Simulation summary

PBEsol+DMFT predicts that MnTaGe (space group P-62m) has a maximum dynamically screened moment of a d shell in the paramagnetic state of 1.054 μ_B and a maximum instantaneous local moment of a d shell of 2.215 μ_B.

HSE06 predicts that a (110)-oriented Bi2OSF2 surface (space group Pmc21) (d_slab = 6.9 Å) has a valence band maximum below the vacuum level of 7.03 eV.

r2SCAN gives a neutral tungsten vacancy in WV4Zr (space group F-43m) (24-site supercell, all Δμ = 0 relative to the elemental phases) an energy of formation of 4.78 eV.

r2SCAN+D3(BJ) gives a sheet of V2Pt3S3Se7 (space group Cm) (2 layers) (remark: doubtful) an E_vac − E_CBM of 5.13 eV.

HSE06 predicts that a (100)-oriented TiSr2O3F2 surface (space group P4/nmm) (d_slab = 9.4 Å) has a calculated energy gap of 4.23 eV. Measurements on bulk TiSr2O3F2 (P4/nmm) find a band gap of 3.36 eV (powder, 295 K, diffuse reflectance).

LDA predicts that IrO2 (space group Pa-3) has a density of states N(E) averaged over approximately E_F ± 0.4 eV of 0.599 states/eV per atom.

BEEF-vdW gives a neutral niobium vacancy in Co8Nb2TaTi (space group P-4m2) (24-site supercell, all Δμ = 0 relative to the elemental phases) (remark: doubtful: it includes the strain energy of another functional's geometry) an energy of formation of 2.76 eV.

GAM predicts that a two-dimensional structure of Pt3VS3Se5 (space group Cm) (2L) has a magnetization M of 0.08 μ_B/atom.

r2SCAN predicts that the (110) surface of Pb5SnS6 (space group P2/m) (10.8 Å film) has an E_vac − E_CBM of 3.95 eV.

r2SCAN predicts that CuPt2Co (space group R-3m) has a density of states N(E) averaged over approximately E_F ± 0.2 eV of 0.733 states/eV per atom, an average electron speed at the Fermi level of 4.922 10⁵ m/s, a degree of spin polarisation around E_F of -53.21 % and a largest on-site spin moment of 2.103 μ_B.

TM gives a neutral Ge vacancy (site 3 of 6) in Sn3Ge7Si2 (space group C2) (36-atom cell, from the pure elements) (remark: doubtful: it includes the strain energy of another functional's geometry) an energy of formation of 2.44 eV.

PBEsol predicts that a film, in (001) orientation, of La5Mg6Sr (t_film ≈ 8 Å, surface ∥ parent {110}_cubic) has an a of 5.565 Å, a unit-cell edge length b of 7.892 Å, an average nearest-neighbor distance ⟨d_NN⟩ of 3.356 Å and a height difference Δz between the highest and lowest atoms of 5.554 Å.